r2SCAN meta-GGA run on Ta2PdSi2 (space group Immm), on the lattice of Zr2PdSi2 finished: calculated E_g = 0.0 eV
PBE0 run on CdPSeTe2 (space group C2/m) finished: calculated E_g = 2.2 eV
HSE06+D3(BJ) run on PSeBr (space group R3m) finished: calculated E_g = 1.3 eV
M06-2X run on KGeP (space group P3m1) finished: calculated E_g = 3.5 eV
HSE06+D3(BJ) run on NbSn3S2Se6 (space group P3m1) finished: calculated E_g = 0.0 eV
B3LYP run on ordered Sn0.25Si0.75O2 (space group Pmmm), on the lattice of GeSi3O8 finished: calculated E_g = 6.7 eV
vdW-DF2 run on IrAsTe (space group P2_13) finished: calculated E_g = 0.7 eV
GLLB-SC run on MgO (space group Fm-3m), +3.6% biaxial strain in the (110) plane, other dimensions held finished: calculated E_g = 7.4 eV [experiment: unstrained MgO (rock-salt, Fm-3m): band gap = 7.8 eV (approximate)]
HSEsol run on Ta3Mo5 (space group Fmmm) finished: calculated E_g = 0.0 eV
PBE0 run on GaAl4N2P3 (space group I-4m2) finished: calculated E_g = 1.3 eV
N12-SX run on NbIrPb (space group F-43m) finished: calculated E_g = 1.5 eV
HSEsol run on MgHgO2 (space group R-3m), at 4 GPa finished: calculated E_g = 3.0 eV
HSE06 hybrid DFT run on Sc2TiZnN (space group P4/mmm) finished: calculated E_g = 0.0 eV
DD-r²SCANH run on NaK2I3 (space group I4/mmm) finished: calculated E_g = 6.3 eV
M06-SX run on Li2CdSnBr6 (space group R3) finished: calculated E_g = 3.7 eV
DFT-LDA run on ZrNbVN3 (space group P6322) finished: calculated E_g = 0.0 eV
r²SCAN+rVV10 run on Cu2GeS3 (space group Imm2), +2.4% uniaxial strain along [001], other dimensions held finished: calculated E_g = 0.0 eV [experiment: unstrained Cu2GeS3 (Cc): band gap = 1.59 eV (exciton photoluminescence)]
r²SCAN+SOC run on Hf4CoP (space group I422) finished: calculated E_g = 0.0 eV
HSE06 hybrid DFT run on CuAuZnGeSe4 (space group I-4) finished: calculated E_g = 0.7 eV
GGA-PBEsol run on ordered ZnTe0.5Se0.5 (space group Cm), +2.4% biaxial strain in the (001) plane, other dimensions held finished: calculated E_g = 1.0 eV [experiment: unstrained ZnTe0.5Se0.5 (alloy, F-43m): band gap = 2.12 eV]
GW (G0W0 from HSE06) run on CdHgZn2S4 (space group Cm), -0.75% uniaxial strain along [010] finished: calculated E_g = 2.3 eV
SCAN+rVV10 run on Cs4CuAu2Ag (space group Pmm2) finished: calculated E_g = 0.0 eV
HISS+SOC run on ordered Ta0.75Nb0.25W (space group Cmmm) finished: calculated E_g = 0.0 eV
GGA-PBEsol run on ZnIn2S2Se2 (space group P1) finished: calculated E_g = 1.1 eV